When GeLi2MgS4 (I-4) is calculated with HSE, the calculated bandgap energy is 4.08 eV.
We ran r2SCANh on barium zinc oxysulfide (BaZnOS) (Cmcm) and found that its calculated bandgap energy is 3.35 eV. In experiments on it, the optical gap is 3.9 eV (give or take 0.3, at an unstated temperature, by diffuse-reflectance spectroscopy).
When AlKMg2Te4 (P3_121) is calculated with HSEsol, the calculated bandgap energy is 2.98 eV.
When BaBe2N2 (I4/mcm) is calculated with an optimally tuned hybrid with spin-orbit coupling, the calculated bandgap energy is 2.68 eV.
We ran HSE on AlP (P42/mnm) and found that its calculated bandgap energy is 2.51 eV. In experiments on AlP (F-43m), the band gap is 2.45 eV (300 K, indirect).
We ran r2SCAN+rVV10 on N7P4Rb (Pnma) and found that its calculated bandgap energy is 4.46 eV.
We ran r²SCAN on CaIr3Si2 (P6/mmm) and found that its calculated bandgap energy is 0.00 eV.
When F11Mn3Rb4 (Cmmm) is calculated with r2SCAN+U, the calculated bandgap energy is 0.96 eV.
When Mn2N4Si (Fd-3m) is calculated with r²SCAN, the calculated bandgap energy is 1.24 eV.
When Sr(OH)F·H2O (Cm) is calculated with r2SCAN+rVV10, the calculated bandgap energy is 5.05 eV.
We ran r²SCAN on La3N6V2 (I4/mmm) (no spin) and found that its calculated bandgap energy is 0.00 eV.
We ran HSE on F6HgPb2 (P-62m) and found that its calculated bandgap energy is 3.72 eV.
When CsOH·4H2O (Amm2) is calculated with r2SCAN+rVV10, the calculated bandgap energy is 5.31 eV.
When CeIr2ZnSi (P4/nmm) is calculated with GGA-PBE, the calculated bandgap energy is 0.00 eV.
We ran r2SCAN+rVV10 on TaNBr (Pmmn) and found that its calculated bandgap energy is 0.00 eV.
When KN3Si2 (Cmc2_1) is calculated with r²SCAN, the calculated bandgap energy is 4.28 eV.
We ran HSE on jadeite-type NaAlGe2O6 (C2/c) and found that its calculated bandgap energy is 5.37 eV.
When Rb3NaW2O8 (P-3m1) is calculated with r²SCAN, the calculated bandgap energy is 5.58 eV.
We ran GGA-PBEsol on BaTcP (P4/nmm) and found that its calculated bandgap energy is 0.00 eV.
We ran r²SCAN on F6PdTl (P4_2/m) and found that its calculated bandgap energy is 0.86 eV.
We ran HSE on CsO4PbSc (P2_1/m) and found that its calculated bandgap energy is 3.03 eV.
We ran HSE on AgBaSbSr (F-43m) and found that its calculated bandgap energy is 0.38 eV.
We ran r²SCAN on thorium dinitride (ThN2) (C2/c) and found that its calculated bandgap energy is 1.08 eV.
When CaTiN2 (P2/c) is calculated with HSE, the calculated bandgap energy is 1.15 eV.
We ran GW (G0W0@r2SCAN) on CdS2O7 (P212121) (start: r²SCAN) and found that its calculated bandgap energy is 7.86 eV.
When barium metaniobate (BaNb2O6) (Amm2) is calculated with r²SCAN, the calculated bandgap energy is 2.64 eV. Experimentally, BaNb2O6 (C2221) has a band gap of 3.84 eV (powder, diffuse reflectance).
We ran r2SCAN+U on MnFeIn2O6 (P-6m2) and found that its calculated bandgap energy is 0.74 eV.
We ran HSE on Bi2Cl3InTe3 (P31m) and found that its calculated bandgap energy is 2.31 eV.
We ran HSE on CaHSI (P63mc) and found that its calculated bandgap energy is 4.76 eV.
When MnNiO6Sr2 (R-3m) is calculated with r²SCAN, the calculated bandgap energy is 0.44 eV.
We ran an optimally tuned hybrid with spin-orbit coupling on Ca3O8Ta2 (P1) and found that its calculated bandgap energy is 5.93 eV.
When Tl4HgTe2Se (Iba2) is calculated with r2SCAN+rVV10, the calculated bandgap energy is 0.43 eV.